Crystal, Symmetry, Case, Method, Result, observed
AlGaTe2, -, free-standing 2D crystal, r2SCAN meta-GGA, unit-cell edge length a 4.084 Å; b-axis lattice constant 10.05 Å; mean nearest-neighbour distance 2.566 Å; geometric thickness (center to center of the outermost atoms) 3.583 Å; mean separation ⟨d⟩ between aluminum and its 4 closest neighbors 2.611 Å; mean separation ⟨d⟩ between gallium and its 4 closest neighbors 2.668 Å, -
Cd2Al5, I4/mmm, "Ag-on-Cd substitution, 1/10 substitution", GGA-PBEsol, unit-cell edge length a 2.916 Å; lattice constant c 29.22 Å; average nearest-neighbor distance at the 12-coordinate dopant site 2.930 Å; relative change in volume per atom -0.991 %, -
IrFe2Ni, P4/mmm, -, GGA-PBEsol, unit-cell edge length a 2.988 Å; lattice constant c 5.367 Å; ρ 12.56 g/cm3; mean nearest-neighbour distance 2.474 Å; mean separation ⟨d⟩ between iridium and its 10 closest neighbors 2.589 Å, -
Si2CO6, C2, "Al-on-C substitution, 1/4 substitution", DFT-LDA, unit-cell edge length a 7.771 Å; b-axis lattice constant 4.826 Å; lattice constant c 5.088 Å; average nearest-neighbor distance at the 4-coordinate dopant site 1.708 Å; relative change in volume per atom 6.159 %, -
Ba2CuO2Cl, R-3m, -, GGA-PBEsol, unit-cell edge length a 4.258 Å; lattice constant c 28.07 Å, "a = 4.264, c = 28.57 Å (diffraction)"
TaNb5N6, R32, "Bi-on-Nb substitution (site 1 of 3), with 20% bismuth", r2SCAN meta-GGA, unit-cell edge length a 5.226 Å; lattice constant c 17.70 Å; average nearest-neighbor distance at the 6-coordinate dopant site 2.463 Å; relative change in volume per atom 7.161 %, -
In2GeSiO7, Cm, "N-on-O substitution (site 3 of 5), 1/21 substitution", GGA-PBEsol, unit-cell edge length a 6.656 Å; b-axis lattice constant 8.786 Å; lattice constant c 4.867 Å; average nearest-neighbor distance at the 2-coordinate dopant site 1.726 Å; relative change in volume per atom 1.019 %, -
Li4Au2GaPb, R3m, "Sn-on-Pb substitution, 1/4 substitution", GGA-PBE, unit-cell edge length a 4.548 Å; lattice constant c 22.62 Å; average nearest-neighbor distance at the 14-coordinate dopant site 3.002 Å; relative change in volume per atom -1.112 %, -
SiSn, Ama2, "Al-on-Si substitution (3-fold site), 1/16 substitution", GGA-PBEsol, unit-cell edge length a 5.266 Å; b-axis lattice constant 6.168 Å; lattice constant c 10.45 Å; mean dopant–nearest-neighbour distance 2.526 Å; relative change in volume per atom -0.105 %, -
Sn4SSe5Te2, P3m1, -, PBE+D3(BJ), unit-cell edge length a 3.862 Å; lattice constant c 24.46 Å, -
LaSc2RuO6, R3, "Ge-on-Ru substitution, 1/4 substitution", GGA-PBEsol, unit-cell edge length a 5.422 Å; lattice constant c 14.49 Å; average nearest-neighbor distance at the 6-coordinate dopant site 1.944 Å; relative change in volume per atom -0.489 %, -
In2GaTe3, P-3m1, "S-on-Te substitution (next to 6 In), 1/12 substitution", r2SCAN meta-GGA, unit-cell edge length a 4.293 Å; lattice constant c 10.53 Å; average nearest-neighbor distance at the 6-coordinate dopant site 2.959 Å; relative change in volume per atom -2.397 %, -
Ca3LaSi8, P-4m2, "Al-on-Si substitution (site 1 of 4), with 12.5% aluminum", GGA-PBE, unit-cell edge length a 4.317 Å; lattice constant c 13.75 Å; average nearest-neighbor distance at the 3-coordinate dopant site 2.446 Å; relative change in volume per atom 0.762 %, -
GaAlB4N6, Cm, -, r2SCAN meta-GGA, unit-cell edge length a 10.22 Å; b-axis lattice constant 2.741 Å; lattice constant c 6.692 Å, -
TaAsP, C2/m, -, GGA-PBEsol, unit-cell edge length a 9.067 Å; b-axis lattice constant 3.299 Å; lattice constant c 7.650 Å; ρ 9.484 g/cm3; mean nearest-neighbour distance 2.535 Å; conventional-cell β 118.6 deg, -
langasite-type Ba3Zn3P2TeO14, -, "As-on-P substitution, 1/4 substitution", GGA-PBE, unit-cell edge length a 8.668 Å; lattice constant c 5.365 Å; average nearest-neighbor distance at the 4-coordinate dopant site 1.723 Å; relative change in volume per atom 1.258 %, -
magnesium tin nitride (MgSnN2), R3m, "C-on-N substitution (next to 3 Mg and 1 Sn), 1/14 substitution", r2SCAN meta-GGA, unit-cell edge length a 3.414 Å; lattice constant c 16.91 Å; average nearest-neighbor distance at the 4-coordinate dopant site 2.147 Å; relative change in volume per atom 1.174 %, -
CsRbIn2Te4, C2, -, GGA-PBEsol, unit-cell edge length a 8.949 Å; b-axis lattice constant 12.01 Å; lattice constant c 7.132 Å, -
Sr4AlTaO8, C2/m, "N-on-O substitution (next to 1 Ta), with 6.25% nitrogen", GGA-PBE, unit-cell edge length a 13.32 Å; b-axis lattice constant 3.961 Å; lattice constant c 7.815 Å; mean dopant–nearest-neighbour distance 2.044 Å; relative change in volume per atom 0.684 %, -
LaCuOSe, P4/nmm, -, r2SCAN meta-GGA, unit-cell edge length a 4.054 Å; lattice constant c 8.814 Å; ρ 6.817 g/cm3; mean nearest-neighbour distance 2.440 Å; min. internuclear distance 2.374 Å, "a = 4.067, c = 8.801 Å"
MgZnHgTe3, Imm2, -, GGA-PBEsol, unit-cell edge length a 4.466 Å; b-axis lattice constant 4.485 Å; lattice constant c 19.07 Å; ρ 5.853 g/cm3; mean nearest-neighbour distance 2.718 Å; min. internuclear distance 2.654 Å, -
chalcopyrite silver gallium selenide, -, "Cd-on-Ag substitution, with 25% cadmium", GGA-PBE, unit-cell edge length a 6.059 Å; lattice constant c 11.62 Å; average nearest-neighbor distance at the 4-coordinate dopant site 2.706 Å; relative change in volume per atom 3.160 %, -
cubic Laves phase yttrium dialuminide, -, "La-on-Y substitution, 1/8 substitution", r2SCAN meta-GGA, unit-cell edge length a 7.891 Å; average nearest-neighbor distance at the 16-coordinate dopant site 3.335 Å; relative change in volume per atom 1.402 %, -
MoWO6, P4mm, -, r2SCAN meta-GGA, unit-cell edge length a 5.296 Å; lattice constant c 4.013 Å, -